Calculated properties

formula & symmetry & case & method & mean atomic volume [Å^3/atom] & lab value \\
\hline
CdLi$_2$Si & F$\bar{4}$3m, cubic & - & DFT (r2SCAN) & 16.0 & - \\
AgCsTe & Pnma, orthorhombic & - & DFT (r2SCAN) & 46.2 & - \\
W9O24Cl5 & P2 & - & DFT (r2SCAN) & 22.0 & - \\
CdSmCsTe$_3$ & Cmcm, orthorhombic & - & DFT (r2SCAN) & 39.3 & volume = 37.87 Å³/atom (293 K, diffraction) \\
NiCl$_2$ & Pnnm, orthorhombic & - & r²SCAN+U+rVV10 & 18.9 & NiCl2 (R-3m): volume = 20.31 Å³/atom (diffraction) \\
Tl2NbOF5 & I4mm & - & r²SCAN+rVV10 & 17.7 & - \\
Ca$_9$Na & P4/mmm, tetragonal & - & DFT (r2SCAN) & 42.6 & - \\
anatase (TiO$_2$) & - & - & r²SCANh & 11.3 & volume = 11.37 Å³/atom (298 K, diffraction) \\
K2NaSb & P63/mmc & - & DFT (PBE) & 38.5 & - \\
Cu4TiSe4 & R3m & - & DFT (PBE) & 20.6 & - \\
Ge$_2$O$_3$Cl$_2$ & R$\bar{3}$, rhombohedral & - & r²SCAN+D4 & 21.1 & - \\
CaB$_2$O$_4$ & C2, monoclinic & - & DFT (r2SCAN) & 9.1 & CaB2O4 (Pccn): volume = 10.35 Å³/atom (diffraction) \\
WVCr$_2$O$_8$ & C2/m, monoclinic & - & r²SCAN+U & 10.3 & - \\
Pt$_7$Eu$_3$B$_2$ & R$\bar{3}$m, rhombohedral & - & DFT (r2SCAN) & 17.0 & volume = 16.95 Å³/atom (293 K, diffraction) \\
Co$_3$FeSc$_2$ & R$\bar{3}$m, rhombohedral & - & DFT (PBE) & 13.8 & - \\
Sc$_3$Y$_4$As$_3$ & P6$_3$mc, hexagonal & - & DFT (PBE) & 24.2 & - \\
RbNbBr6 & C2/c & - & DFT (PBE) & 40.3 & - \\
Li$_5$CSe$_2$ & Immm, orthorhombic & - & DFT (r2SCAN) & 16.7 & - \\
Se$_3$Br$_2$ & C2/m, monoclinic & - & r²SCAN+D4 & 35.0 & - \\
K2Pb2TeSe2 & C2/c & - & r²SCAN+rVV10 & 36.9 & - \\
ThInF$_7$ & C2, monoclinic & - & hybrid DFT (HSE06) & 15.0 & - \\
GaAgTi$_2$ & I4/mmm, tetragonal & - & optB86b-vdW & 16.1 & - \\
Sr$_{2}$AcOsO$_{6}$ & P2$_{1}$/c & - & DFT (r2SCAN) & 15.3 & - \\
Pr$_2$O$_2$Se & P$\bar{3}$m1, trigonal & no spin & DFT (PBE) & 20.4 & Pr2O2Se (P-3m1): volume = 19.57 Å³/atom (diffraction) \\